DFT results

Li2LaIn (Fm-3m); RPBE+D3; electronic DOS in a window of about ±0.2 eV centered on the Fermi energy: 0.302 states/eV per atom; avg. Fermi velocity v_F: 3.640 10⁵ m/s
B4SbP3 (P-43m); GFN1-xTB (tight binding); effective mass of electrons: 0.54 m_e
GeCo (Pm-3m), no spin; DFT-PBE; cell parameter a: 2.917 Å; density: 8.802 g/cc; nearest-neighbor distance averaged over all atoms: 2.526 Å [expt.: GeCo (Ni3Sn4 type, C2/m): density 8.24 g/cm³ (pycnometric)]
HfMoPt8 (P-1), +1.2% uniaxial strain along [001]; PET-MAD-S 1.6 (machine-learned potential); atomic volume: 16 Å³ per atom
GeInSbS4 (I-4m2); optB88-vdW; atomic volume: 24 Å³ per atom
VZn3 (Pm-3m); SevenNet-0 (machine-learned potential); aggregate compressional wave velocity V_P: 4.843 km/s; v_t (polycrystal): 2.301 km/s; Debye temperature (elastic): 319.2 K
Pb2HfTiO6 (R3m); DFT-PBE; harmonic average of the effective mass of holes over crystal directions: 0.648 m_e
TiCu (P-6m2), -2.4% biaxial strain in the (0001) plane; MACE-MPA-0 (machine-learned potential); atomic volume: 14 Å³ per atom [expt.: unstrained TiCu (P4/mmm): volume 14.08 Å³/atom (diffraction)]
NaBi2 (Fd-3m); PBEsol+D3(BJ); atomic volume: 32 Å³ per atom
CuCrV2O6 (C2); DFT-r2SCAN; maximum atom-resolved spin moment: 2.870 μB
PdNi3Ge4 (Pm); DFT-r2SCAN (remark: doubtful: it includes the strain energy of another functional's geometry); heat of formation: -0.3 eV atom⁻¹
Ru5Cu3 (Im-3m), at 4 GPa; SevenNet-0 (machine-learned potential); atomic volume: 13 Å³ per atom
Sn3Ge3N8 (Pm), -0.75% biaxial strain in the (001) plane; DFT-PBEsol; calculated E_g: 0.7 eV
Co2NiFe (I4/mmm); EAM (force field); second-order elastic constant C44: 108.1 GPa; Poisson's ratio (Voigt–Reuss–Hill average): 0.344; aggregate compressional wave velocity V_P: 5.240 km/s; v_t (polycrystal): 2.553 km/s; Debye temperature (elastic): 381.8 K
TiMoSe2Te2 (P-6m2), +1.6% biaxial strain in the (0001) plane; LAK; calculated E_g: 0.0 eV
CrB-type calcium monosilicide (Cmcm), at 6 GPa; DFT-PBEsol (remark: doubtful); avg. Fermi velocity v_F: 3.401 10⁵ m/s